With rVV10, we obtain for Mg4Te3O (P-43m) a lowest optical phonon at the zone centre (negative if imaginary) of 55.61 cm⁻¹.

With GW (G₀W₀@r2SCAN), we obtain for CdZn3SeTe3 (Amm2) a theoretical band gap of 1.92 eV.

Calculations on orthorhombic Ti6Hf2NbIn3 (#65) with r2SCAN+D3(BJ) yield a volume of 18.7 Å³ per atom.

With r2SCAN+SOC, we obtain for monoclinic Al3GaN2AsP (#8) (remark: doubtful: it includes the strain energy of another functional's geometry) a formation energy of -0.66 eV per atom.

Calculations on orthorhombic Ni2MoWGe4Si4 (#21) with vdW-DF3-opt2 yield a density of states within about 0.4 eV of the Fermi level of 0.698 states/eV per atom.

With GGA-PBEsol, we obtain for monoclinic K2AcLaTe4 (#10) a transverse speed of sound in a polycrystal of 1.708 km/s and an elastic Debye temperature of 166.8 K.

Calculations on orthorhombic Al2O3 (#36) with r²SCAN (remark: without LO-TO splitting) yield a highest zone-center phonon frequency of 1064 cm⁻¹. Experimentally, Al2O3 (corundum, R-3c) has a highest zone-centre phonon of 751 cm⁻¹ (ceramic, Raman backscattering).

Calculations on monoclinic Ti2Cr2C3 (#12) with r²SCAN (remark: without LO-TO splitting) yield a highest zone-center phonon frequency of 760 cm⁻¹.